First-principles data

Task: estimate the r2SCAN result for CoPd2Ni3GeSi5 [Pmm2].
Answer: formation enthalpy -0.33 eV atom⁻¹

Task: estimate the rVV10 result for U2RhCd8 [P4/mmm].
Answer: formation enthalpy 0.15 eV atom⁻¹

Task: estimate the PBEsol result for Pb2TiSiO6 [P4/mmm].
Answer: formation enthalpy -2.19 eV atom⁻¹

Q: What does r2SCAN give for Pt3RuSi4Zr2 [P-4m2, #115]?
A: The formation enthalpy is -0.99 eV atom⁻¹.

Task: estimate the PBEsol result for Zr3PtNiAgAl3 [P-62m].
Answer: formation enthalpy -0.68 eV atom⁻¹

Q: What does WC give for Au2Cu [Cmmm, #65] (remark: doubtful: it includes the strain energy of another functional's geometry)?
A: The formation enthalpy is -0.02 eV atom⁻¹.

Task: estimate the OFR2 result for AuInSb [F-43m, #216].
Answer: formation enthalpy -0.07 eV atom⁻¹

Task: estimate the r2SCAN result for MnMoTaV [P4_2/mmc, #131] (remark: doubtful: a missing or small moment may come from starting with too little spin, or none).
Answer: formation enthalpy -0.03 eV atom⁻¹

Q: What does vdW-DF give for Ga2Sb4N3P3 [P3m1]?
A: The formation enthalpy is 0.27 eV atom⁻¹.

Q: What does PBEsol give for Ir2Ta [Fd-3m, #227]?
A: The formation enthalpy is -0.21 eV atom⁻¹.

Q: What does PBEsol give for AlPO4 [Cmcm]?
A: The formation enthalpy is -2.69 eV atom⁻¹.
When AlPO4 (P3221) is measured, the formation enthalpy is -1734 kJ/mol, or -2.995 eV/atom (298.15 K, HF solution calorimetry of Juza et al.).

Task: estimate the SCAN result for AgScSi [P-62m, #189] (remark: doubtful: it includes the strain energy of another functional's geometry).
Answer: formation enthalpy -0.60 eV atom⁻¹

Q: What does r2SCAN give for Ag5Mg3 [C2/m, #12]?
A: The formation enthalpy is -0.15 eV atom⁻¹.

Q: What does HSE06 give for iron sesquisulfide [C2/m, #12] (remark: doubtful: the cell isn't fully relaxed)?
A: The formation enthalpy is -0.38 eV atom⁻¹.

Q: What does PBEsol give for Al2AsIn6P2Sb5 [Cm, #8]?
A: The formation enthalpy is -0.11 eV atom⁻¹.

Task: estimate the LDA result for GeV7 [I4/mmm, #139] (remark: doubtful: it includes the strain energy of another functional's geometry).
Answer: formation enthalpy -0.13 eV atom⁻¹

Task: estimate the SOGGA result for Fe6Ge6Ni [Immm, #71] (remark: doubtful: it includes the strain energy of another functional's geometry).
Answer: formation enthalpy -0.16 eV atom⁻¹

Q: What does revTPSS give for CdHgSSe [I-4m2] (remark: doubtful: it includes the strain energy of another functional's geometry)?
A: The formation enthalpy is -0.33 eV atom⁻¹.

Task: estimate the r2SCAN result for CoO2Se2Sr2Zn [P3m1, #156].
Answer: formation enthalpy -1.90 eV atom⁻¹

Task: estimate the HSE06+D3(BJ) result for BiNb2Te3 [P-3m1, #164] (remark: doubtful: it includes the strain energy of another functional's geometry).
Answer: formation enthalpy 0.01 eV atom⁻¹

Task: estimate the MACE-MPA-0 (machine-learned potential) result for Fe3La2Sb4Zn [P-4m2, #115].
Answer: formation enthalpy -0.36 eV atom⁻¹

Q: What does HSE06 give for LiO6ScTi2 [R3, #146]?
A: The formation enthalpy is -3.22 eV atom⁻¹.

Task: estimate the PET-OMAD-S (machine-learned potential) result for ordered Hg0.75Mg0.25S [Amm2, #38].
Answer: formation enthalpy -0.49 eV atom⁻¹

Q: What does GAM give for Mg2Ni2Si3 [C2/m, #12]?
A: The formation enthalpy is -0.33 eV atom⁻¹.

Q: What does HSE06+D3(BJ) give for C8H6N2O2Se4 [P-1, #2] (remark: doubtful: it includes the strain energy of another functional's geometry)?
A: The formation enthalpy is -0.06 eV atom⁻¹.

Q: What does PBEsol give for monoclinic indium tantalate?
A: The formation enthalpy is -2.44 eV atom⁻¹.

Q: What does SCAN give for ClF6Na [R-3m, #166] (remark: doubtful: it includes the strain energy of another functional's geometry)?
A: The formation enthalpy is -1.17 eV atom⁻¹.

Q: What does rVV10 give for C16H8Br2N2O2 [P2_1/c, #14]?
A: The formation enthalpy is -0.18 eV atom⁻¹.

Q: What does PBEsol give for F6LiPRb2 [Fm-3m, #225]?
A: The formation enthalpy is -2.49 eV atom⁻¹.

Q: What does r2SCAN+D3(BJ) give for As2Sb2Se3Te3 [P2/m, #10]?
A: The formation enthalpy is -0.10 eV atom⁻¹.

Q: What does r2SCAN+D3(BJ) give for Hf2S4Se2Sn [P3m1, #156]?
A: The formation enthalpy is -1.37 eV atom⁻¹.

Q: What does r2SCAN+rVV10 give for ordered RuSi0.5Ge0.5 [P-3m1, #164] (remark: doubtful: it includes the strain energy of another functional's geometry)?
A: The formation enthalpy is -0.43 eV atom⁻¹.